Simulation summary

Formula	Space group	Case	Method	Remark	Result	experiment
GaAl7As8	C2/m, no. 12	uniaxial [100] strain of -2.25%	GFN1-xTB (tight binding)	doubtful: it relaxed to a cell whose proportions differ from the given one's by over 8%	energy difference ΔE with respect to the unstrained lattice 3.103 meV atom⁻¹; uniaxial stress σ (positive in tension) -3.175 GPa	-
Be2Ta	Fd-3m	at 6 GPa	r2SCAN	without LO-TO splitting	highest-frequency Γ mode without LO–TO splitting 684 cm^-1	-
Ta2O5	Cmmm	+0.5% biaxial strain in the (100) plane	PBE+rVV10L	doubtful	effective mass of electrons 0.41 m0	-
Hg2Zn3SeTe4	Imm2, no. 44	(001) plane strained biaxially by +3%	PET-OMat-S (machine-learned potential)	-	energy difference ΔE with respect to the unstrained lattice 8.076 meV atom⁻¹; direction-averaged in-plane stress σ_ip (positive for tension) 1.352 GPa	-
NbVO5	Cm, no. 8	-	PBEsol	-	cell length a 12.25 angstrom; cell parameter along the b axis 3.698 angstrom; crystallographic density D_x 4.091 g/cm^3; average nearest-neighbor distance ⟨d_NN⟩ 1.758 angstrom; β (conventional cell) 90.81 °; longest V bond length in the first coordination shell 2.048 angstrom	-
tungsten(IV) sulfide (WS2)	-	2D sheet	WC	-	electron affinity (EA) 3.81 eV	-
ScAsSe2Te	-	2D sheet	MS2	-	theoretical band gap E_g 0.29 eV	-
hexagonal La2O2S	P-3m1	+6.75% shear strain between [11-20] and [1-100]	LDA	-	energy difference ΔE with respect to the unstrained lattice 13.46 meV atom⁻¹; shear stress 3.338 GPa	-
Cs3KRb2Cl3Br3	Cmm2, no. 35	-	r2SCAN	doubtful	hole conductivity effective mass (directional harmonic mean) 1.704 m0	-
Ge3Si5	R3m, no. 160	-	HSE06	-	theoretical E_g^dir 1.702 eV	-
Sr2HfZrO6	I4/m, no. 87	(110) plane strained biaxially by -3%	r2SCAN	-	theoretical band gap E_g 4.47 eV	-
LiBi	P4/mmm	-	PBE+D3	-	lowest ω_opt(Γ) (< 0 if imaginary) 189.4 cm^-1	-
SnGe2SiO8	Cmmm, no. 65	-	r2SCAN	-	theoretical band gap E_g 2.57 eV	-
ZnNSe3	C2/m, no. 12	at p = 3 GPa	PBE+D3(BJ)	-	cell length a 5.828 angstrom; cell parameter along the b axis 10.05 angstrom; c lattice constant 6.571 angstrom; crystallographic density D_x 5.764 g/cm^3; average nearest-neighbor distance ⟨d_NN⟩ 2.015 angstrom; d_min(Zn–first shell) 2.587 angstrom	-
FeSb	Cmcm	-2.4% biaxial strain in the (001) plane	PBEsol	-	atomic volume 16.3 Å3/atom	-
zinc-blende MgSe	F-43m	-	PBEsol	without LO-TO splitting	highest-frequency Γ mode without LO–TO splitting 271 cm^-1	-
GaAlN2	R3m, no. 160	-	SevenNet-0 (machine-learned potential)	-	atomic volume 11.2 Å3/atom	-
SnSi2O6	C2, no. 5	ε = +3% along [100], all other strain components zero	rigid-ion Morse (force field)	-	energy difference ΔE with respect to the unstrained lattice 2.482 meV atom⁻¹; uniaxial stress σ (positive in tension) 2.042 GPa	-
1T-titanium(IV) selenide	-	-	PBE+D3(BJ)	-	c13 18.10 GPa; c33 63.31 GPa; c44 23.12 GPa; VRH Poisson's ratio 0.213	C33 = 39 GPa, C44 = 14.3 GPa
Cs2KNi3F9	P6_3/mmc, no. 194	-	PBE+U	-	net magnetization 0.00 μ_B/atom	-
ZrPtS2Se2	-	2D sheet, +1.5% equibiaxial in-plane strain	HSE06@PBE	doubtful	VBM depth below vacuum 5.99 eV	-
Ni5AgIn6	Pmmm, no. 47	[100]–[010] shear strain: +4.5%	CHGNet 0.3.0 (machine-learned potential)	-	energy difference ΔE with respect to the unstrained lattice 2.459 meV atom⁻¹; shear stress 0.992 GPa	-
trisilicon tetranitride (Si3N4)	P6_3/m, no. 176	optimized under 15 GPa with P63 as input	SevenNet-0+D3(BJ) (machine-learned potential)	-	atomic volume 9.9 Å3/atom	Si3N4 (P63/m) at ambient pressure: volume = 10.42 Å³/atom (diffraction)
alpha-cristobalite-like carbon dioxide	-	(001) plane strained biaxially by -1.2%	PBEsol	-	lattice strain Δd/d_0 of the (001) planes 0.716 %	-
InAlO3	R-3c	-	PBE	-	atomic volume 10.4 Å3/atom	-
NbMoN2	P-6m2, no. 187	-	r2SCAN	-	atomic volume 10.4 Å3/atom	-
Sc2AlAs3	P-6m2, no. 187	-	SevenNet-l3i5 (machine-learned potential)	-	formation energy -0.88 eV/atom	-
Pd5In3	Pbam, no. 55	-	PBE	-	cell length a 5.749 angstrom; cell parameter along the b axis 11.32 angstrom; c lattice constant 4.244 angstrom; crystallographic density D_x 10.53 g/cm^3; average nearest-neighbor distance ⟨d_NN⟩ 2.769 angstrom	a = 5.6, b = 11.02, c = 4.239 Å (diffraction, on the paper's own axes)
tantalum monoarsenide (TaAs)	P-6m2, no. 187	(0001) plane strained biaxially by +3%	LDA	without LO-TO splitting	highest-frequency Γ mode without LO–TO splitting 248 cm^-1	unstrained TaAs (non-centrosymmetric body-centred tetragonal, I41md): highest zone-centre phonon = 260.9 cm⁻¹ (single crystal, 300 K, polarized Raman scattering)
PtNi3Si4	Pmc2_1, no. 26	(001) plane strained biaxially by -1.5%	PET-MAD-S 1.6 (machine-learned potential)	-	energy difference ΔE with respect to the unstrained lattice 4.019 meV atom⁻¹; direction-averaged in-plane stress σ_ip (positive for tension) -3.421 GPa	-
Mg2Ge2N3Cl3	R3, no. 146	(10-10) plane strained biaxially by +1.2%	LDA	doubtful	hole conductivity effective mass (directional harmonic mean) 0.867 m0	-
Si2GeO6	C2, no. 5	biaxially strained by -3% in the (001) plane, cell otherwise fixed	HSE06	-	theoretical E_g^dir 6.722 eV	-